Calculated properties

## magnesium germanide (Mg2Ge) [P4/nmm], Cd dopant on a Mg site (Cd_Mg) (12-fold site), substitution level 1/16
LDA results
average DOS within approximately ±0.4 eV of the Fermi level: 0.268 states/eV per atom

## In3 Pt2, film with its surfaces parallel to the (0001) planes, thickness ≈ 11 Å, Sn substituted for the outermost In
PBEsol results
mean nearest-neighbour distance: 2.763 Å
thickness t measured between outermost atomic centres: 9.520 Å
dNN between a substituted site and the rest of the film: 2.833 Å

## Cu2 S1 Te1 [P4mm], 2D form, 3 ML
r2SCAN+D3(BJ) results
cleaving energy: 0.68 J/m2

## C4 Mo1 W1 Zr2 [P2/m], neutral Zr antisite on the W site (Zr_W), 32-site supercell, all Δμ = 0 relative to the elemental phases
PBEsol results
formation energy E_f: -1.47 eV

## Al2 As1 B4 N5 [Cm], neutral missing Al atom (V_Al) (site 2 of 2), cell size N_atoms = 24
r2SCAN results
average outward displacement of the defect's nearest neighbors: 0.150 Å
largest atomic shift in the host crystal: 0.212 Å

## MgVO3 [Cmcm]
LC-ωPBE results
remark: doubtful
calculated maximum gap around the Fermi energy: 10.00 eV

## B1 lead(II) selenide, Zr dopant on a Pb site (Zr_Pb), substitution level 1/16
HSE06 results
remark: doubtful: the moment doesn't fit the electron count, so bands are partly filled on this k-mesh
calculated maximum gap around the Fermi energy: 1.085 eV
calculated E_LUMO − E_HOMO: 0.000 eV
total spin magnetic moment of the cell: 1 μB
largest atomic spin magnetic moment: 0.147 μB
observed: undoped PbSe (halite, Fm-3m): band gap 0.26 eV (298 K)

## tellurium trioxide (TeO3) [C2/m], 2D form, 1-layer slab
evGW0@r2SCAN results
calculated energy band gap: 7.02 eV
observed: bulk TeO3 (VF3-type rhombohedral (phase I, beta-TeO3), R-3c): band gap 3.25 eV (powder)

## Ta4GaSe4S4 [F-43m]
optB88-vdW results
average DOS within approximately ±0.4 eV of the Fermi level: 0.560 states/eV per atom

## NbVNi12In2 [I4/mmm]
r2SCAN results
average DOS within approximately ±0.4 eV of the Fermi level: 0.547 states/eV per atom
formation energy referenced to the P4/mmm phases of VNi6In and NbNi6In: 3.540 meV/atom

## Cd6 S1 Se2 Te3 [P-4m2], neutral Cd antisite on the Te site (Cd_Te) (site 1 of 2), 24-site supercell, all Δμ = 0 relative to the elemental phases
mBEEF results
remark: doubtful: it includes the strain energy of another functional's geometry
formation energy E_f: 3.29 eV

## Mn3 Ni2 O8 [C2/m], Cu dopant on a Ni site (Cu_Ni), substitution level 1/8
PBEsol results
substitution energy: 0.57 eV

## Al2 Fe3 Si3 [P-1], Hg dopant on an Al site (Hg_Al) (15-fold site), substitution level 1/8
LDA results
calculated E_LUMO − E_HOMO: 0.000 eV

## MnFe2PtNi2 [P4mm], (110) surface, 5.6 Å film
HSE06 results
remark: not the ground state
work function φ: 4.45 eV

## Sn1 V2 W6 [Immm]
r2SCAN results
average DOS within approximately ±0.4 eV of the Fermi level: 0.686 states/eV per atom
formation energy referenced to the I4/mmm phases of V8Sn and W8Sn: 16.15 meV/atom

## Al2 Cu5 V1 [Pmmm], neutral Al antisite on the Cu site (Al_Cu) (next to 4 Al, 2 Cu and 2 V), 32-site supercell, all Δμ = 0 relative to the elemental phases
PBEsol results
formation energy E_f: 0.25 eV

## orthorhombic lanthanum disulfide, (100) slab, 12.1 Å slab
LDA results
E_vac − E_CBM: 3.92 eV

## Cu8 Mg1 Y3 [Cm], neutral missing Cu atom (V_Cu) (site 1 of 4), cell size N_atoms = 36
r2SCAN+D3(BJ)-ATM results
average DOS within approximately ±0.4 eV of the Fermi level: 0.581 states/eV per atom

## Ba2EuCu6Al3 [C2/m]
HSE06 results
remark: doubtful
average DOS within approximately ±0.4 eV of the Fermi level: 0.463 states/eV per atom

## Al1 Ni2 Pt6, film with its surfaces parallel to the (001) planes, roughly 8 angstroms thick, using the ordered phase's crystallographic axes, outermost platinum atoms replaced by palladium
r2SCAN results
calculated energy band gap: 0.00 eV

## Ga2 S2 Te1 [I41md]
SG4 results
C44: 20.94 GPa
Poisson's ratio from the Hill-averaged bulk and shear moduli: 0.201
polycrystalline longitudinal elastic wave velocity vl: 3.459 km/s
aggregate shear-wave velocity VS: 2.116 km/s
elastic Debye temperature θD: 238.2 K

## molybdenum phosphide (MoP) [P3m1], Zr dopant on a Mo site (Zr_Mo), substitution level 1/18
PBEsol results
average DOS within approximately ±0.4 eV of the Fermi level: 0.422 states/eV per atom

## Cl3 Fr1 Tl1, film with its surfaces parallel to the (110) planes, approximately 8 Å thick
HSE06 results
ionization potential: 6.98 eV

## IrCo [R-3m]
LDA results
average DOS within approximately ±0.2 eV of the Fermi level: 1.224 states/eV per atom
mean Fermi speed: 3.744 10⁵ m/s
degree of spin polarisation around EF: -20.90 %
largest atomic spin magnetic moment: 1.513 μB

## Rh4 Sc2 Sn1 Zn1 [R-3m], Li dopant on a Zn site (Li_Zn), substitution level 1/4
r2SCAN+rVV10 results
substitution energy: 0.86 eV

## Ga3 Ni2 Ru1 [P4/mmm], (101) slab, 8.4 Å slab
r2SCAN results
surface formation energy: 1.96 J/m2

## C5 N3 Zr8 [R-3m], O dopant on a N site (O_N), substitution level 1/6
PBEsol results
substitution energy: -1.85 eV

## Co1 Ga1 Ir1 V1 [F-43m], neutral missing Ir atom (Va_Ir), 32-site supercell, all Δμ = 0 relative to the elemental phases
PBEsol results
formation energy E_f: 1.65 eV

## cubic perovskite BZO, Pd dopant on a Zr site (Pd_Zr), substitution level 1/8
OFR2 results
calculated maximum gap around the Fermi energy: 1.396 eV
calculated E_LUMO − E_HOMO: 1.396 eV
observed: undoped BaZrO3 (cubic perovskite, Pm-3m): band gap 5.3 eV

## C8 Mo1 Si7 [P3m1]
GFN1-xTB (tight binding) results
incompressibility: 184 GPa

## Ag1 S8 V4 [I-4m2]
LDA results
remark: doubtful: it includes the strain energy of another functional's geometry
formation energy from the elements: -0.97 eV atom⁻¹

## Al3 Cu3 Ir2 [P3m1]
HSEsol results
average DOS within approximately ±0.4 eV of the Fermi level: 0.285 states/eV per atom